HSE06 hybrid DFT gives KCN (space group R3m) a unit-cell parameter a of 5.438 Å, a c of 7.053 Å, a mass density of 1.796 g/cm³ and an average nearest-neighbor distance ⟨d$_{NN}$⟩ of 1.729 Å. Experimentally, KCN (Fm-3m) has a density of 1.5 g/cm³ (298 K).

GGA-PBEsol predicts that Au$_{8}$AgSn$_{2}$ (space group C2/m) has a unit-cell parameter a of 15.27 Å, a b lattice parameter of 4.150 Å, a c of 6.559 Å, a mass density of 15.88 g/cm³, an average nearest-neighbor distance ⟨d$_{NN}$⟩ of 2.880 Å and a conventional unit cell angle β of 104.9 deg.

GGA-PBEsol gives CoNi$_{5}$ (space group P2/m) (ε$_{biax}$ = +0.5% in the (100) plane) a unit-cell parameter a of 4.231 Å, a b lattice parameter of 2.452 Å, a c of 6.032 Å, a mass density of 9.350 g/cm³, an average nearest-neighbor distance ⟨d$_{NN}$⟩ of 2.441 Å and a minimum first-shell distance around Co of 2.443 Å.

GGA-PBEsol predicts that HfSn$_{3}$O$_{8}$ (space group Cmmm) (ε$_{biax}$ = -0.75% in the (100) plane) has a unit-cell parameter a of 6.781 Å, a b lattice parameter of 6.729 Å, a c of 6.380 Å, a mass density of 7.560 g/cm³, an average nearest-neighbor distance ⟨d$_{NN}$⟩ of 2.060 Å and a minimum first-shell distance around Hf of 2.057 Å.

r2SCAN meta-GGA predicts that CaLaPt$_{2}$Ni$_{6}$B$_{2}$ (space group P6/mmm) (ε$_{biax}$ = +2% in the (0001) plane) has a unit-cell parameter a of 5.259 Å, a c of 6.941 Å, a mass density of 9.417 g/cm³, an average nearest-neighbor distance ⟨d$_{NN}$⟩ of 2.277 Å, a minimum first-shell distance around La of 3.036 Å and a maximum first-shell bond length around lanthanum of 3.036 Å.

GGA-PBEsol gives CrTiNbN$_{3}$ (space group I4mm) (remark: not the ground state) a unit-cell parameter a of 3.012 Å, a c of 12.61 Å, a mass density of 6.817 g/cm³ and an average nearest-neighbor distance ⟨d$_{NN}$⟩ of 2.031 Å.

r2SCAN meta-GGA predicts that Sc8AsPBi6 (space group Immm) (+1% biaxial strain in the (100) plane) has a unit-cell parameter a of 8.182 Å, a b lattice parameter of 8.427 Å, a c of 11.85 Å, a mass density of 6.992 g/cm³, an average nearest-neighbor distance ⟨d$_{NN}$⟩ of 2.869 Å and a minimum first-shell distance around Bi of 2.939 Å.

r2SCAN meta-GGA gives Pd3Si4 (space group C2/m) a unit-cell parameter a of 11.95 Å, a b lattice parameter of 3.672 Å, a c of 5.052 Å, a mass density of 6.495 g/cm³, an average nearest-neighbor distance ⟨d$_{NN}$⟩ of 2.438 Å and a conventional unit cell angle β of 95.57 deg.

r2SCAN meta-GGA predicts that PtGe$_{2}$ (space group Pnnm) has a unit-cell parameter a of 5.768 Å, a b lattice parameter of 6.231 Å, a c of 2.954 Å, a mass density of 10.65 g/cm³ and an average nearest-neighbor distance ⟨d$_{NN}$⟩ of 2.505 Å. Measurements on it find a = 5.779, b = 6.197, c = 2.914 Å (diffraction, on the paper's own axes).

r2SCAN meta-GGA gives Sc$_{4}$As$_{2}$PSe (space group P4/mmm) a unit-cell parameter a of 5.425 Å, a c of 5.427 Å, a mass density of 4.570 g/cm³ and an average nearest-neighbor distance ⟨d$_{NN}$⟩ of 2.713 Å.

HSE06 hybrid DFT predicts that CsMg2Cd2As3 (space group P-4m2) has a unit-cell parameter a of 4.499 Å, a c of 10.93 Å, a mass density of 4.738 g/cm³, an average nearest-neighbor distance ⟨d$_{NN}$⟩ of 2.842 Å and a d$_{min}$(Cd–any atom) of 2.663 Å.

HSE06+D3 gives C18H4Cl4N4S4 (space group P-1) (at 2 GPa) a unit-cell parameter a of 5.939 Å, a b lattice parameter of 7.398 Å, a c of 10.15 Å, a mass density of 2.126 g/cm³ and an average nearest-neighbor distance ⟨d$_{NN}$⟩ of 1.363 Å. As measured, C18H4Cl4N4S4 (P-1) has a = 6.1, b = 7.63, c = 10.25 Å (single crystal, single-crystal X-ray diffraction, on the paper's own axes).

r2SCAN meta-GGA predicts that V$_{7}$Mo$_{2}$ (space group C2/m) (external pressure of 4 GPa) has a unit-cell parameter a of 9.455 Å, a b lattice parameter of 3.010 Å, a c of 9.017 Å, a mass density of 7.469 g/cm³, an average nearest-neighbor distance ⟨d$_{NN}$⟩ of 2.575 Å and a minimum first-shell distance around V of 2.564 Å.

r2SCAN meta-GGA predicts that CoPt$_{3}$Ni$_{2}$Si$_{3}$ (space group Imm2) (+1.5% [001] uniaxial strain) has a unit-cell parameter a of 2.843 Å, a b lattice parameter of 4.244 Å, a c of 19.99 Å, a mass density of 11.65 g/cm³, an average nearest-neighbor distance ⟨d$_{NN}$⟩ of 2.351 Å and a minimum first-shell distance around Ni of 2.244 Å.

r2SCAN meta-GGA predicts that hexagonal WSi2 (space group P6222) (-0.8% uniaxial strain along [1-100]) has a unit-cell parameter a of 4.555 Å, a c of 6.628 Å, a mass density of 9.998 g/cm³, an average nearest-neighbor distance ⟨d$_{NN}$⟩ of 2.565 Å, a minimum first-shell distance around W of 2.576 Å and a maximum first-shell bond length around tungsten of 2.666 Å. In the lab, unstrained WSi2 (CrSi2 type (C40), P6222) shows a density of 10.12 g/cm³ (X-ray density). In the lab, unstrained WSi2 (hexagonal C40, P6222) shows a = 4.61, c = 6.415 Å (metastable phase).

GGA-PBEsol gives ordered Hg$_{0.75}$Zn$_{0.25}$Se (space group Amm2) a unit-cell parameter a of 4.244 Å, a b lattice parameter of 8.513 Å, a c of 12.07 Å, a mass density of 7.488 g/cm³ and an average nearest-neighbor distance ⟨d$_{NN}$⟩ of 2.556 Å.

r2SCAN meta-GGA predicts that PdTaF$_{6}$ (space group Fm$\bar{3}$m) (external pressure of 4 GPa) has a unit-cell parameter a of 8.352 Å, a mass density of 4.576 g/cm³, an average nearest-neighbor distance ⟨d$_{NN}$⟩ of 1.945 Å, a minimum first-shell distance around F of 1.897 Å, a maximum first-shell bond length around fluorine of 1.897 Å and a volume strain ε$_{V}$ of -7.815 %.

r2SCAN meta-GGA predicts that Zr3Ir2Cu (space group Cmmm) (-3% uniaxial strain along [001]) has a unit-cell parameter a of 4.642 Å, a b lattice parameter of 13.97 Å, a c of 3.250 Å, a mass density of 11.37 g/cm³, an average nearest-neighbor distance ⟨d$_{NN}$⟩ of 2.825 Å and a minimum first-shell distance around Cu of 2.816 Å.

r2SCAN meta-GGA predicts that NaFeP (space group P4/nmm) (external pressure of 4.5 GPa) has a unit-cell parameter a of 3.727 Å, a c of 6.373 Å, a mass density of 4.119 g/cm³, an average nearest-neighbor distance ⟨d$_{NN}$⟩ of 2.414 Å, a minimum first-shell distance around Na of 2.870 Å and a maximum first-shell bond length around sodium of 3.727 Å.

r2SCAN meta-GGA predicts that In$_{2}$Ge$_{2}$S$_{7}$ (space group Fd$\bar{3}$m) (external pressure of 6 GPa) has a unit-cell parameter a of 11.92 Å, a mass density of 4.697 g/cm³, an average nearest-neighbor distance ⟨d$_{NN}$⟩ of 2.404 Å, a minimum first-shell distance around In of 2.581 Å, a maximum first-shell bond length around indium of 2.885 Å and a volume strain ε$_{V}$ of -5.974 %.

r2SCAN meta-GGA gives Ti3AuIn2 (space group P4/mmm) (-1.5% biaxial strain in the (001) plane) a unit-cell parameter a of 2.935 Å, a c of 12.54 Å, a mass density of 8.766 g/cm³, an average nearest-neighbor distance ⟨d$_{NN}$⟩ of 2.886 Å, a minimum first-shell distance around In of 2.935 Å and a maximum first-shell bond length around indium of 3.002 Å.

r²SCAN+rVV10 gives Hf4NbS8Te2 (space group P3m1) (-1% uniaxial strain along [11-20]) a unit-cell parameter a of 3.633 Å, a c of 30.60 Å, a mass density of 6.297 g/cm³, an average nearest-neighbor distance ⟨d$_{NN}$⟩ of 2.567 Å, a minimum first-shell distance around Te of 2.821 Å and a maximum first-shell bond length around tellurium of 2.870 Å.

r2SCAN meta-GGA gives Mg$_{3}$CoO$_{4}$ (space group Cmmm) (remark: doubtful: the run may have ended in a false, metastable or unconverged electronic or spin state) a unit-cell parameter a of 5.917 Å, a b lattice parameter of 8.543 Å and a c of 2.961 Å.

r2SCAN meta-GGA gives Sr$_{3}$C (space group Cmme) (external pressure of 0.5 GPa) a unit-cell parameter a of 6.776 Å, a b lattice parameter of 21.53 Å, a c of 3.906 Å, a mass density of 3.204 g/cm³, an average nearest-neighbor distance ⟨d$_{NN}$⟩ of 2.918 Å and a minimum first-shell distance around Sr of 2.602 Å.

r2SCAN meta-GGA gives Ni$_{4}$Cu$_{5}$Al$_{3}$ (space group P3m1) a unit-cell parameter a of 4.025 Å, a c of 9.878 Å, a mass density of 7.591 g/cm³ and an average nearest-neighbor distance ⟨d$_{NN}$⟩ of 2.454 Å.

GGA-PBEsol predicts that Ni$_{2}$Co$_{7}$ (space group Immm) has a unit-cell parameter a of 2.445 Å, a b lattice parameter of 3.472 Å, a c of 22.06 Å, a mass density of 9.397 g/cm³, an average nearest-neighbor distance ⟨d$_{NN}$⟩ of 2.443 Å and a minimum first-shell distance around Co of 2.439 Å.

HSE06 hybrid DFT gives Na$_{4}$C$_{4}$P$_{3}$N (space group Fmm2) (C2 atomic arrangement) a unit-cell parameter a of 8.762 Å, a b lattice parameter of 10.55 Å, a c of 12.22 Å, a mass density of 1.452 g/cm³ and an average nearest-neighbor distance ⟨d$_{NN}$⟩ of 1.837 Å.

r2SCAN meta-GGA gives Rb$_{4}$SiO$_{4}$ (space group P$\bar{1}$) a unit-cell parameter a of 6.734 Å, a b lattice parameter of 6.842 Å, a c of 9.290 Å, a mass density of 3.985 g/cm³, an average nearest-neighbor distance ⟨d$_{NN}$⟩ of 2.137 Å and a minimum first-shell distance around Rb of 2.700 Å.

GGA-PBEsol gives Gd$_{2}$CuO$_{4}$ (space group I4/mmm) (external pressure of 4 GPa) a unit-cell parameter a of 3.833 Å, a c of 11.64 Å, a mass density of 8.581 g/cm³, an average nearest-neighbor distance ⟨d$_{NN}$⟩ of 2.105 Å, a minimum first-shell distance around O of 1.917 Å and a maximum first-shell bond length around oxygen of 2.246 Å. In experiments on Gd2CuO4 (I4/mmm) at ambient pressure, a = 3.892, c = 11.878 Å (diffraction).

HSE06+D3 predicts that HfOI$_{2}$ (space group R3m) (external pressure of 0.5 GPa) has a unit-cell parameter a of 3.676 Å, a c of 24.08 Å, a mass density of 7.925 g/cm³, an average nearest-neighbor distance ⟨d$_{NN}$⟩ of 2.598 Å, a minimum first-shell distance around O of 2.122 Å and a maximum first-shell bond length around oxygen of 2.122 Å.

r2SCAN meta-GGA gives Zr$_{2}$NiS$_{4}$ (space group Cm) (-4.5% [010] uniaxial strain) a unit-cell parameter a of 13.49 Å, a b lattice parameter of 3.521 Å, a c of 6.384 Å, a mass density of 4.643 g/cm³, an average nearest-neighbor distance ⟨d$_{NN}$⟩ of 2.351 Å and a minimum first-shell distance around Zr of 2.541 Å.

r2SCAN meta-GGA predicts that La$_{2}$Pt$_{8}$P (space group Amm2) (+0.8% [100] uniaxial strain) has a unit-cell parameter a of 4.314 Å, a b lattice parameter of 17.54 Å, a c of 5.434 Å, a mass density of 15.10 g/cm³, an average nearest-neighbor distance ⟨d$_{NN}$⟩ of 2.568 Å and a minimum first-shell distance around P of 2.226 Å.